Computed values

Li2NbBiO6 in R-3, Sn substituting for Bi, 14.3% Sn by DFT (PBEsol) -> theoretical widest gap near the Fermi level 1.578 eV, theoretical gap between filled and empty levels 0.000 eV
Ge3Si3N8 in Pm, neutral vacant Ge site (site 2 of 3), calculated in a cell of 28 atoms by HSE06 hybrid DFT -> theoretical widest gap near the Fermi level 1.887 eV, theoretical gap between filled and empty levels 1.596 eV, net spin moment of the cell 4 μB, largest spin moment on one atom 0.650 μB
matlockite-type BaFBr in P4/nmm by HSEsol -> theoretical widest gap near the Fermi level 5.902 eV, theoretical gap between filled and empty levels 5.902 eV; vs experimental value: band gap 8.3 eV (excitation spectrum threshold)
Rb2Sn2O3 in R-3m, neutral vacant O site, calculated in a cell of 28 atoms by HSE06 hybrid DFT -> theoretical widest gap near the Fermi level 1.330 eV, theoretical gap between filled and empty levels 1.330 eV
Zn4HfSiO8 in I-4 by DFT (PBE) -> theoretical widest gap near the Fermi level 2.516 eV, theoretical gap between filled and empty levels 2.516 eV
zinc-blende CdSe in F-43m, Sb substituting for Se, 1 in 16 by DFT (PBEsol) -> theoretical widest gap near the Fermi level 0.240 eV, theoretical gap between filled and empty levels 0.000 eV; vs experimental value: undoped CdSe (zincblende, F-43m): band gap 1.7 eV (300 K)
LiSrSb in Pnma, substitutional Te on the Sb site, 1-in-8 replacement by PBE+D3 -> theoretical widest gap near the Fermi level 0.720 eV, theoretical gap between filled and empty levels 0.000 eV
Al4P2AsSb in R3m by PBEsol+D3 -> theoretical widest gap near the Fermi level 0.202 eV, theoretical gap between filled and empty levels 0.202 eV
LiGaS2 in Pmn2_1, neutral vacant S site (next to 3 Ga and 1 Li), calculated in a cell of 32 atoms by HSE06@PBE -> theoretical widest gap near the Fermi level 2.587 eV, theoretical gap between filled and empty levels 2.587 eV; vs experimental value: undoped LiGaS2 (Pna21): band gap 4.15 eV
cubic SrCl2, substitutional Ca on the Sr site, 1-in-16 replacement by DFT (PBE) -> theoretical widest gap near the Fermi level 5.321 eV, theoretical gap between filled and empty levels 5.321 eV; vs experimental value: undoped SrCl2 (Fm-3m): band gap 7.5 eV
Hf3S5Te, neutral vacant S site (site 4 of 5) in a sheet, calculated in a cell of 27 atoms by r²SCAN+rVV10 -> theoretical widest gap near the Fermi level 0.959 eV, theoretical gap between filled and empty levels 0.000 eV
ScGa2Al3N6 in Cm, neutral Al vacancy (site 1 of 3), 36-atom cell by HSEsol -> theoretical widest gap near the Fermi level 1.999 eV, theoretical gap between filled and empty levels 0.758 eV, net spin moment of the cell 3 μB, largest spin moment on one atom 0.588 μB
GaAlO3 in R3c by revPBE -> theoretical widest gap near the Fermi level 4.026 eV, theoretical gap between filled and empty levels 4.026 eV; vs experimental value: GaAlO3 (alloy, R-3c): band gap 6.45 eV (film, XPS energy-loss onset)
Al6PAs4Sb in P3m1, Si substituting for As (site 3 of 4), 1 in 16 by DFT (PBE) -> theoretical widest gap near the Fermi level 0.709 eV, theoretical gap between filled and empty levels 0.000 eV
MoSe2, two-dimensional (2D) nanosheet by LDA (VWN) -> theoretical widest gap near the Fermi level 1.430 eV, theoretical gap between filled and empty levels 1.430 eV
W3MoS8 in Imm2, neutral S vacancy (site 2 of 4), 24-atom cell by HSE06@PBE -> theoretical widest gap near the Fermi level 0.976 eV, theoretical gap between filled and empty levels 0.976 eV; vs experimental value: Mo0.25W0.75S2 (alloy, P63/mmc): optical gap 1.9 eV (1 layer, reflectance contrast at room temperature)
Mg5CdO6 in C2/m, neutral vacant Mg site (site 2 of 3), calculated in a cell of 36 atoms by RPBE -> theoretical widest gap near the Fermi level 2.912 eV, theoretical gap between filled and empty levels 0.000 eV
Mn2CrO4 in C2/c by HSE06 hybrid DFT -> theoretical widest gap near the Fermi level 2.494 eV, theoretical gap between filled and empty levels 2.494 eV, largest spin moment on one atom 4.470 μB
GeSiN2O in Cm, neutral O vacancy (next to 2 Si), 30-atom cell by HSE06@PBE -> theoretical widest gap near the Fermi level 4.559 eV, theoretical gap between filled and empty levels 4.559 eV
GeSiO4 in C222_1, neutral F at an interstitial site, calculated in a cell of 24 atoms by vdW-DF-C09 -> theoretical widest gap near the Fermi level 3.841 eV, theoretical gap between filled and empty levels 0.208 eV
2H-WS2 in P63/mmc, under +2.4% of biaxial strain in the (0001) plane by HSE06 hybrid DFT -> theoretical widest gap near the Fermi level 1.268 eV, theoretical gap between filled and empty levels 1.268 eV; vs experimental value: unstrained WS2 (2H, P63/mmc): band gap 1.35 eV (bulk)
GaSe, neutral Ga-on-Se antisite in a sheet, calculated in a cell of 36 atoms by DFT (PBEsol) -> theoretical widest gap near the Fermi level 0.656 eV, theoretical gap between filled and empty levels 0.000 eV
ScCdAlO4 in R3m by HSE06 hybrid DFT -> theoretical widest gap near the Fermi level 3.699 eV, theoretical gap between filled and empty levels 3.699 eV
BeZnO2 in I-42d, substitutional Al on the Zn site, 1-in-8 replacement by DFT (PBEsol) -> theoretical widest gap near the Fermi level 2.751 eV, theoretical gap between filled and empty levels 0.000 eV
willemite-II Si3N4 in I-43d, In substituting for Si, 1 in 12 by r²SCAN+rVV10 -> theoretical widest gap near the Fermi level 4.078 eV, theoretical gap between filled and empty levels 0.000 eV; vs experimental value: undoped Si3N4 (amorphous): band gap 5.0 eV (stoichiometric)
ilmenite-type ZnTiO3 in R-3 by r2SCAN meta-GGA -> theoretical widest gap near the Fermi level 3.413 eV, theoretical gap between filled and empty levels 3.413 eV; vs experimental value: band gap 3.06 eV
CuAu-ordered AlGaAs2 in P-4m2 by DFT (PBE) -> theoretical widest gap near the Fermi level 0.807 eV, theoretical gap between filled and empty levels 0.807 eV
Pb2HfTiO6 in Amm2 by r2SCAN meta-GGA -> theoretical widest gap near the Fermi level 3.121 eV, theoretical gap between filled and empty levels 3.121 eV
CdZnS2 in P3m1, neutral Cd-on-Zn antisite, calculated in a cell of 36 atoms by PBE0@PBE -> theoretical widest gap near the Fermi level 3.292 eV, theoretical gap between filled and empty levels 3.292 eV
In5GaAl2N8 in Cm, substitutional Ge on the In site (site 4 of 5), 10% Ge doping by DFT (PBEsol) -> theoretical widest gap near the Fermi level 0.529 eV, theoretical gap between filled and empty levels 0.000 eV
Al3PAs2 in Cm, neutral vacant Al site (site 4 of 6), calculated in a cell of 36 atoms by DFT (PBE) (remark: doubtful: the moment doesn't fit the electron count, so bands are partly filled on this k-mesh) -> theoretical widest gap near the Fermi level 1.159 eV, theoretical gap between filled and empty levels 0.000 eV
HfSn3S7Se in P3m1, neutral S vacancy (site 3 of 7), 36-atom cell by DFT (PBE) -> theoretical widest gap near the Fermi level 0.630 eV, theoretical gap between filled and empty levels 0.630 eV